First-principles data

| Crystal | Symmetry | System | Functional | Remark | Result | measured |
|---|---|---|---|---|---|---|
| Sc3FeGa3Sn2 | P-62m | - | GGA-PBEsol | - | average DOS within approximately ±0.2 eV of the Fermi level 0.341 states/eV per atom; Hill-averaged shear modulus GH 47.34 GPa; E_VRH 119.9 GPa; C11 129.5 GPa; C12 63.06 GPa; C13 57.43 GPa | - |
| Pd8AuSn2 | C2/m | - | r²SCAN | - | unit cell dimension a 14.16 Å; lattice parameter b 4.103 Å; c-axis length 6.473 Å; volumetric mass density 12.04 g cm⁻³; mean distance to the closest neighbouring atom 2.686 Å; conventional-cell β 109.5 deg | - |
| tetragonal KBH4 | - | - | HISS | - | calculated energy gap 8.05 eV | - |
| FeAl6Si2 (10-10) | P-62m | thickness t = 5.8 Å | LDA | doubtful: it includes the strain energy of another functional's geometry | surface energy γ 1.15 J m⁻² | - |
| Cd6S5Se | Pmmm | I atom occupying a S lattice site (IS) (site 3 of 3), 1 out of 20 | r2SCAN+rVV10 | doubtful: it includes the strain energy of another functional's geometry | substitution energy E_sub 0.61 eV | - |
| TiWCN | P3 | neutral W vacancy (next to 3 C and 3 N), 36-atom cell, from the pure elements | rMS-RPBEl | doubtful: it includes the strain energy of another functional's geometry | ΔEf 5.96 eV | - |
| LiAlSnSe4 | Imma | - | r²SCAN | - | orientationally averaged effective hole mass (harmonic average) 0.604 mₑ; median optical transition energy E_med 5.321 eV | - |
| Y2ZnGa3 | P3m1 | - | GGA-PBEsol | - | formation energy -0.66 eV atom⁻¹ | - |
| A15 Ta3Au | - | - | HSE | - | average DOS within approximately ±0.4 eV of the Fermi level 0.909 states/eV per atom | - |
| Au5Zn2Ga2 | - | (001)-oriented slab, film thickness ~10 Å, plane indexed on the ordered lattice, Pt replacing the outermost Au atoms | GGA-PBEsol | - | work function Φ 4.38 eV | - |
| Sc3MnAl3Si2 | P31m | neutral Sc vacancy, 27-atom cell | GAM | not the ground state; doubtful | net spin magnetization integrated over the cell 8.361 μ_B | - |
| V4ZnAlC2 | P-6m2 | - | GGA-PBEsol | - | volume per atom 11.7 Å^3/atom | - |
| ScHf2Pt2 | P4/mbm | neutral Hf-on-Sc antisite, 30-atom cell | LDA | - | average DOS within approximately ±0.4 eV of the Fermi level 0.949 states/eV per atom | - |
| Ni2CuAl | I4/mmm | - | MACE-MPA-0 (machine-learned potential) | - | formation energy -0.38 eV atom⁻¹ | Ni2CuAl (alloy, Pm-3m): formation enthalpy -155.6 kJ/mol, or -0.4032 eV/atom (high-temperature direct reaction calorimetry) |
| Mg2TiGa | P4/mmm | Sc atom occupying a Ti lattice site (ScTi), 1 out of 8 | HSE | - | substitution energy E_sub -0.71 eV | - |
| TaTi5WCo5 | Imm2 | - | MACE-MPA-0 (machine-learned potential) | - | bulk modulus K 185 GPa | - |
| Mg3Ni4P4 | C2/m | neutral interstitial B atom (B_i), pure-element reservoirs, 33-atom supercell | PET-OMat-S (machine-learned potential) | - | ΔEf 1.56 eV | - |
| Ga2AlB2As5 | R3m | - | GGA-PBEsol | - | bulk modulus K 86 GPa | - |
| Pt4Au (100) | I4/m | thickness t = 9.4 Å | HSE | - | calculated energy gap 0.00 eV | - |
| In6Se5S | P3m1 | Cd atom occupying an In lattice site (CdIn) (site 2 of 6), 1 out of 18 | LDA | doubtful: it includes the strain energy of another functional's geometry | substitution energy E_sub 0.86 eV | - |
| MgCd2Se2Te | P3m1 | - | r²SCAN | - | formation energy -0.90 eV atom⁻¹ | - |
| In3Ga2P2Sb3 | Cm | neutral Sb-on-In antisite (SbIn) (next to 4 Sb), pure-element reservoirs, 30-atom supercell | GGA-PBEsol | - | ΔEf 1.22 eV | - |
| ordered Sc0.25Al0.75N | P-43m | - | HSE | - | bulk modulus K 192 GPa | - |
| MgZn2S2Se (100) | Imm2 | thickness t = 7.8 Å | HSE | - | surface energy γ 0.43 J m⁻² | - |